| Crystal | Space group | Case | Functional | Remark | Result | observed |
|---|---|---|---|---|---|---|
| B$_4$CO$_4$ | I$\bar{4}$ | - | revTPSS | - | hole mass (harmonic mean over directions) 1.600 m_e | - |
| skutterudite cobalt triantimonide | - | at p = 1 GPa | DFT (LDA) | - | volume 22 Å³ per atom | CoSb3 (Im-3) at ambient pressure: volume 23.05 Å³/atom (diffraction) |
| orthorhombic magnesium silicon nitride | Pna2$_1$ | (100) biaxial strain, ε = +2.25% | DFT-r2SCAN | - | static dielectric constant 9 | unstrained MgSiN2 (Pna21): static permittivity 9.5 (powder) |
| Cd$_3$Hg$_2$S$_4$Te | Imm2 | - | GW (G0W0 from r²SCAN) | - | theoretical smallest direct gap 0.667 eV | - |
| CuNi$_4$Sc | F$\bar{4}$3m | - | DFT-r2SCAN | without LO-TO splitting | highest zone-center phonon 395 cm⁻¹ | - |
| AsGa$_3$InP$_3$ | P3m1 | - | GFN1-xTB (tight binding) | - | volume 23 Å³ per atom | - |
| CdLaPd$_2$ | R$\bar{3}$m | - | WC | - | density of states within about 0.2 eV of the Fermi level 0.529 states/eV per atom; mean Fermi velocity 4.942 10⁵ m/s | - |
| O$_4$Pb$_2$Ta | I4/mmm | at p = 2 GPa | r²SCAN+rVV10 | - | theoretical band gap 0.0 eV | - |
| CaIr$_2$Si$_2$Sr | P4mm | - | DFT-PBEsol | - | formation energy -0.8 eV per atom | - |
| MoP2 | C2/m | -3% biaxial strain in the (001) plane | DFT-r2SCAN | - | volume 14 Å³ per atom | - |
| Mg2Sc2Cd3Zn | P-4m2 | - | DFT-PBEsol | - | lowest optical phonon at the zone centre (negative if imaginary) 51.46 cm⁻¹; resistivity from phonons at 300 K (in the basal plane) 12.70 μΩ cm; resistivity from phonons at 300 K (along c) 11.57 μΩ cm; electron-phonon coupling constant λ 0.229; electrons' mean free path at 300 K 12.53 nm | - |
| 4H-carborundum | P6$_3$mc | at p = 7.5 GPa | DFT-HSE06 | - | theoretical band gap 3.2 eV | SiC (4H, P63mc) at ambient pressure: band gap 3.23 eV (300 K) |
| ordered Pt$_5$Sn$_{0.5}$Ge$_{0.5}$ | P$\bar{1}$ | - | DFT-HSE06 | - | density of states within about 0.4 eV of the Fermi level 0.462 states/eV per atom | - |
| BeCd$_3$Se$_2$Te$_2$ | Pmm2 | - | r²SCAN+rVV10 | - | electron effective mass 0.13 electron masses | - |
| IrScSi$_3$ | I4mm | constrained to the YIrSi$_3$ lattice | DFT-PBEsol | - | density of states within about 0.2 eV of the Fermi level 0.315 states/eV per atom | - |
| beta-molybdenum monoboride | - | - | revTPSS | - | density of states within about 0.2 eV of the Fermi level 0.446 states/eV per atom; mean Fermi velocity 5.888 10⁵ m/s | - |